With r2SCAN, we obtain for Zr3Al3C5 [P6_3/mmc] an enthalpy of formation of -0.69 eV atom⁻¹.
With r2SCAN, we obtain for Gd3Cu3Sb4 [I-43d] a calculated smallest direct band-gap energy Eg,dir of 0.32 eV.
Calculations on Al2Te2Se [Imm2] with diffusion Monte Carlo on cohesion (with LDA's fixed nodes, against r2SCAN) yield a cohesive energy correction ΔE_coh from diffusion quantum Monte Carlo of 0.10 eV atom⁻¹.
With r2SCAN+rVV10, we obtain for ZnInSbSe [R3m] a cell volume per atom of 28.9 Å³ per atom.
Calculations on the (5-4-13) facet of V8Co [R-3] with r2SCAN yield a specific surface energy of 2.80 J/m2.
With r2SCAN, we obtain for the (10-10) surface of Fe5Ni2 [R-3m] a specific surface energy of 2.45 J/m2.
Calculations on Ti3C2N [P-3m1] (double counting: fixed, bands: pbesol, kelvin: 600) with PBEsol+DMFT at 600 K with a fixed double counting, paramagnetic yield a DMFT-calculated electronic gap of the paramagnet of 0.0 eV, a correlation-induced mass enhancement calculated with DMFT of 1.10, a linear specific-heat coefficient γ (DMFT, per f.u.) of 3.4 mJ/(mol K²), a maximum single-axis long-lived local moment of the paramagnetic phase from DMFT of 0.03 μ_B and a maximum DMFT instantaneous local moment √⟨m_z²⟩ of 1.50 μ_B.
Calculations on AsTe2 [C2/m] with rev-vdW-DF2 yield a magnetic moment of 0.00 μB per atom.
With r2SCAN, we obtain for AgCd3 [P-6m2] a B0 of 68 GPa.
Calculations on Rb2Te5 [C2/m] with r2SCAN+rVV10 yield a D_calc of 4.94 g/cc, an energy above the convex hull of competing phases of -19 meV per atom and a cohesive energy (E_coh) of 2.67 eV atom⁻¹.
Calculations on orthorhombic GdAlO3 with r2SCAN yield a cell volume per atom of 10.4 Å³ per atom. As measured, GdAlO3 (Pnma) has a volume of 10.38 Å³/atom (295 K, diffraction).
With r2SCAN, we obtain for AlSiO3 [P-31m] a B0 of 167 GPa.
With r2SCAN+rVV10, we obtain for CsMgAs [P4/nmm] a calculated bandgap energy of 1.46 eV.
With AFQMC on cohesion (with the RPA's size correction), we obtain for ZnBeSi2N4 [Pc] an AFQMC cohesive energy of 5.40 eV atom⁻¹ and a fraction of the cohesive energy due to electron correlation of 37 %.
Calculations on CaCoC2 [Amm2] with derived from r2SCAN and from the RPA on formation and cohesion (on r2SCAN's orbitals) yield a ΔEf(RPA) − ΔEf(DFT) of 0.048 eV atom⁻¹.
Calculations on Zr4AsTe5 [C2/m] with r2SCAN+rVV10 yield a D_calc of 6.57 g/cc, an energy above the convex hull of competing phases of 25 meV per atom, a cohesive energy (E_coh) of 5.06 eV atom⁻¹ and a DOS at the Fermi level of 0.37 per eV per atom.
Calculations on HfTa2B4 [Immm] with r2SCAN yield a B0 of 284 GPa.
Calculations on Cr2Se3 [P-31c] with r2SCAN yield a D_calc of 5.53 g/cc, an energy above the convex hull of competing phases of -26 meV per atom, a cohesive energy (E_coh) of 3.75 eV atom⁻¹ and a DOS at the Fermi level of 0.03 per eV per atom. In the lab, Cr2Se3 (M (monoclinic, I2/m), C2/m) shows a density of 5.84 g/cm³ (X-ray density). In the lab, Cr2Se3 (phase not stated) shows a cohesive energy of 3.47 eV per atom (heats of formation).
Calculations on the (130) facet of Ca2Zn3Pb6 [Cmcm] with r2SCAN yield a specific surface energy of 0.51 J/m2.
Calculations on MgGeF6 [R-3] with r2SCAN yield a B0 of 31 GPa.
With r2SCAN, we obtain for the (001) facet of Pb2ZrTiO6 [P4mm] a specific surface energy of 0.72 J/m2.
Calculations on Sr3InP3 [Pnma] with r2SCAN yield an enthalpy of formation of -1.16 eV atom⁻¹.
With r2SCAN+U, we obtain for MnMoO4 [C2/c] a calculated bandgap energy of 2.58 eV.
Calculations on RbBaSiO3(OH) [P2_1] with r2SCAN yield a B0 of 61 GPa.